First-principles data

[vdW-DF-cx] tetragonal AlNiRuTi (P4mm): volume per atom = 13.3 Å3/atom
[HSE06] m-HfO2, at 4 GPa: volume per atom = 11.1 Å3/atom; vs experiment: HfO2 (P21/c) at ambient pressure: volume 11.53 Å³/atom (diffraction)